Simulation summary

formula & space group & system & method & volume [A^3/atom] & expt. \\
\hline
Pd8Ga6SnGe & R3 & +1% biaxial strain in the (0001) plane & PET-OMAD-S (machine-learned potential) & 15.2 & - \\
BaPt2Si & Pmmn & - & DFT-PBEsol & 22.4 & - \\
tetragonal CdZnGeSe₄ & #82 & - & MACE-MPA-0 (machine-learned potential) & 26.8 & - \\
orthorhombic Na₂InGaSe₄ & #38 & - & DFT-PBEsol & 28.3 & - \\
monoclinic BiSb₃As₄Se₄ & #8 & - & rev-vdW-DF2 & 27.2 & - \\
monoclinic LaIn₂BiSe₄ & #10 & -1.2% isotropic strain within the (010) plane & DFT-PBEsol & 28.7 & - \\
trigonal Cd₅ZnS₃Se₃ & #156 & -1.5% isotropic strain within the (101̄0) plane & DFT-PBEsol & 25.2 & - \\
cubic Cs₂NiF₆ & #225 & - & vdW-DF & 19.8 & - \\
rhombohedral Ti₃W₂ & #166 & - & DFT-PBEsol & 15.9 & - \\
tetragonal RuAl₂ & #139 & - & DFT (r2SCAN) & 13.7 & - \\
monoclinic Ga₅NPAs₃ & #8 & under an applied pressure of 8 GPa & DFT (r2SCAN) & 18.1 & - \\
monoclinic Sc₂AlBN₄ & #6 & - & DFT (r2SCAN) & 10.3 & - \\
WNi2Si3 & Pmc21 & -1.5% biaxial strain in the (100) plane & DFT (r2SCAN) & 12.6 & - \\
monoclinic Ti₂PdNiSi₄ & #6 & - & DFT-PBEsol & 13.4 & - \\
monoclinic Ga₂S₃ & - & +1.2% isotropic strain within the (001) plane & PET-OMat-S (machine-learned potential) & 23.4 & unstrained Ga2S3 (Cc): volume = 21.34 Å³/atom (294 K, diffraction) \\
tetragonal Sr₅La & #123 & - & PBEsol+D3(BJ) & 45.3 & - \\
cubic ZnRhTe & #216 & - & SevenNet-l3i5 (machine-learned potential) & 19.4 & - \\
monoclinic HfSi₃O₈ & #10 & - & DFT-PBEsol & 9.0 & - \\
trigonal BaTaRhO₆ & #149 & - & DFT (r2SCAN) & 15.4 & - \\
Ta2Te3 & C2/m & - & rev-vdW-DF2 & 26.3 & volume = 25.83 Å³/atom (diffraction) \\
SrNiSb2O6 & R3 & - & PET-OMat-S (machine-learned potential) & 14.9 & - \\
rhombohedral Zr₄N₃ & #160 & -0.8% isotropic strain within the (0001) plane & DFT (LDA) & 13.1 & - \\
rhombohedral GdYP₂ & #166 & +2.4% isotropic strain within the (0001) plane & DFT-PBEsol & 22.9 & - \\
tetragonal RbCl₂ & #139 & -1.5% isotropic strain within the (110) plane & PET-MAD-S 1.6 (machine-learned potential) & 34.2 & - \\
hexagonal Ti₄GaSn & #187 & - & DFT (LDA) & 16.2 & - \\
ScInSe2 & P-3m1 & - & DFT-PBEsol & 24.6 & - \\
monoclinic Hf₆Si₂BC & #12 & - & DFT (r2SCAN) & 16.7 & - \\
W5Ge3 & I4/mcm & -2% biaxial strain in the (001) plane & DFT (r2SCAN) & 14.9 & - \\
orthorhombic PbSnS₂ & #38 & - & rVV10 & 25.8 & - \\
tetragonal SrAg₂Pb₂ & #129 & - & HSEsol & 26.8 & - \\
Ta3CrAl2C2 & P3m1 & +2% biaxial strain in the (0001) plane & DFT-PBEsol & 13.7 & - \\
orthorhombic Mn₂CoFe₃ & #65 & - & SOGGA & 10.0 & - \\